Simulation summary

We ran PBE on ZrWSi2 (space group P-6m2) and found that its V/N is 17 Å3/atom.
When Ti3NiSi8 (space group Pm-3m) is calculated with LAK, the V/N is 17 Å3/atom.
When WMoSe4 (space group No. 187) is calculated with GFN1-xTB (tight binding) (remark: doubtful: it relaxed to a cell whose proportions differ from the given one's by over 8%), the V/N is 19 Å3/atom.
When Sn3SiGe4 (space group No. 215) is calculated with rev-vdW-DF2, the V/N is 28 Å3/atom.
When PbSnMoO6 (space group No. 149) is calculated with PBE, the V/N is 15 Å3/atom.
When WMoP2As2 (space group No. 8) is calculated with PET-OMAD-S (machine-learned potential), the V/N is 16 Å3/atom.
We ran PET-OMat-S (machine-learned potential) on AlPb2TaO6 (space group Pmm2) and found that its V/N is 13 Å3/atom.
When Hf2S (space group No. 194) (biaxially strained by -0.5% in the (11-20) plane) is calculated with PET-OMat-S (machine-learned potential), the V/N is 19 Å3/atom.
When TiMoSe4 (space group No. 187) is calculated with rev-vdW-DF2, the V/N is 21 Å3/atom.
When Ca2HfZrO6 (space group Fm-3m) is calculated with SevenNet-l3i5 (machine-learned potential), the V/N is 14 Å3/atom.
We ran vdW-DF-C09 on PbReO3 (space group No. 186) and found that its V/N is 15 Å3/atom.
When ZrTiN2 (space group No. 166) (-3.6% uniaxial deformation along [11-20]) is calculated with PBE, the V/N is 11 Å3/atom.
When SnGe4Se5 (space group No. 8) (biaxially strained by -1% in the (001) plane) is calculated with LDA, the V/N is 22 Å3/atom.
When FeP (space group P63/mmc) is calculated with LDA, the V/N is 11 Å3/atom. Measurements on FeP (Pna21) find a volume of 11.65 Å³/atom (diffraction).
We ran MACE-MPA-0 (machine-learned potential) on Ba3Nb2SnO9 (space group No. 123) and found that its V/N is 15 Å3/atom.
When Li3Hf2Ir3B (space group R3m) is calculated with PBEsol, the V/N is 14 Å3/atom.
When HfZr2N3 (space group No. 164) (+1% uniaxial deformation along [11-20]) is calculated with r2SCAN, the V/N is 12 Å3/atom.
We ran PET-OMat-S (machine-learned potential) on FeCoPdNi (space group Pmmm) and found that its V/N is 12 Å3/atom.
When Ta2CN (space group No. 187) is calculated with SCAN, the V/N is 11 Å3/atom.
When NbSiC2 (space group R3m) is calculated with PBEsol, the V/N is 12 Å3/atom.
We ran PBEsol on Sc2InAl3Mg3O12 (space group No. 8) (biaxially strained by +1% in the (001) plane) and found that its V/N is 11 Å3/atom.
We ran rigid-ion Morse (force field) on ZrGe3O8 (space group No. 10) and found that its V/N is 10 Å3/atom.
We ran PBE on TiCrB (space group P-62m) and found that its V/N is 11 Å3/atom.
We ran PBEsol on Cd3ZnS4 (space group No. 65) and found that its V/N is 19 Å3/atom.